{"formula": "LaRu2P2", "sg": "I4/mmm", "xc": "DFT (r2SCAN)", "energy of formation [eV per atom]": -1.15}
{"formula": "VTc2Si", "sg": "Fm-3m", "xc": "DFT-PBEsol", "resistivity at 300 K of a square wire 8 nm wide [μΩ cm]": 22.8}
{"formula": "LaZrIr", "sg": "P4/nmm", "xc": "r2SCAN+D4", "shear modulus [GPa]": 21, "Young's modulus [GPa]": 58}
{"formula": "Cu2Ga2Se3S", "sg": "C2", "xc": "DFT (r2SCAN)", "net moment [μB per atom]": 0.00}
{"formula": "Sc4Rh7As6", "sg": "Im-3m", "xc": "phonons alone in r2SCAN, at 300 K", "mean free path of electrons at 300 K in r2SCAN, with any correction for spin-orbit coupling [nm]": 3.6, "phonon-limited resistivity at 300 K [μΩ cm]": 62.72}
{"formula": "VFe", "sg": "Fd-3m", "observed": "VFe (CuZn type, Pm-3m): saturation moment per atom = 0.49 μB (0 K, ordered state)", "xc": "DFT (r2SCAN)", "net moment [μB per atom]": 0.49}
{"formula": "Ge2SeS", "sg": "Pmc2_1", "xc": "r2SCAN+rVV10", "lattice thermal conductivity in its best direction at 300 K by the Boltzmann equation in r2SCAN [W/(m K)]": 9.52}
{"formula": "MgZnTi2O6", "sg": "R3", "xc": "DFT (r2SCAN)", "strongest infrared line [cm⁻¹]": 534, "strength of the strongest infrared line [km/mol per formula unit]": 2755, "strength per volume of all the infrared lines [km/mol per Å³]": 113.71, "share of the strongest infrared line in the strength of all [%]": 24, "highest vibration at Γ, without the longitudinal shift [cm⁻¹]": 710}
{"formula": "Co2Ga3", "sg": "P-3m1", "xc": "DFT (r2SCAN)", "energy of formation [eV per atom]": -0.16}
{"formula": "Hg3BeTe4", "sg": "P-43m", "xc": "r2SCAN+rVV10", "lowest optical vibration at Γ [cm⁻¹]": 15, "highest vibration at Γ, with the longitudinal shift [cm⁻¹]": 400, "mean frequency of the polar vibrations [cm⁻¹]": 53}
{"formula": "Ag2BeGeO4", "sg": "Pc", "xc": "DFT (r2SCAN)", "bulk modulus [GPa]": 125}
{"formula": "MgAl", "sg": "P4/mmm", "xc": "r2SCAN+rVV10", "energy of formation [eV per atom]": 0.01}
{"formula": "Pt3Si2", "sg": "Cmcm", "xc": "DFT (r2SCAN)", "volume [Å³ per atom]": 15.0}
{"formula": "Ni3O(OH)4", "sg": "Pnma", "xc": "r2SCAN+U", "shear modulus [GPa]": 27, "Young's modulus [GPa]": 61}
{"formula": "CuZn2GaTe4", "sg": "I-42m", "xc": "derived from AMSET without the carriers' screening of phonons (r2SCAN's bands fitted to HSE06's, with spin-orbit coupling), and from the phonons' Boltzmann equation (r2SCAN)", "peak figure of merit with holes at 600 K for the lattice scaled from 300 K": 0.185}
{"formula": "calcium pyrovanadate", "sg": "P-1", "case": "(010) surface", "xc": "DFT (r2SCAN)", "surface energy [J/m²]": 0.41}
{"formula": "CrAu4", "sg": "I4/m", "xc": "DFT (r2SCAN)", "energy of formation [eV per atom]": -0.08}
{"formula": "La6CoHg2", "sg": "Amm2", "case": "(010) surface, nonmagnetic calculation", "xc": "DFT (r2SCAN)", "work function [eV]": 3.02}
{"formula": "orthorhombic lanthanum scandate", "sg": "Pnma", "observed": "band gap = 6.0 eV (onset of optical conductivity)", "xc": "DD-r2SCANH with spin-orbit coupling", "calculated band gap [eV]": 6.64}
{"formula": "CaLa2Te4", "sg": "I-42d", "xc": "r2SCAN+rVV10", "density [g/cm³]": 6.13, "energy above competing phases [meV/atom]": 19, "cohesive energy [eV/atom]": 4.83}
{"formula": "rutile titania", "sg": "P4_2/mnm", "xc": "DFT (r2SCAN)", "depth of absorption at 30.4 nm by TDDFT [nm]": 11.5, "depth of absorption at 58.4 nm by TDDFT [nm]": 7.8, "reflectance at 30.4 nm by TDDFT [%]": 1.1, "reflectance at 58.4 nm by TDDFT [%]": 8.1}
{"formula": "Cu3TeSe4", "sg": "Cmmm", "xc": "r2SCAN+rVV10, from the optical spectrum", "plasma energy of the free electrons [eV]": 4.92}
{"formula": "V2SiO4", "sg": "Fd-3m", "xc": "r2SCAN+U", "net moment [μB per atom]": 0.00}
{"formula": "Cu2CdSiSe3S", "sg": "Cm", "xc": "DD-r2SCANH with spin-orbit coupling", "calculated band gap [eV]": 1.75}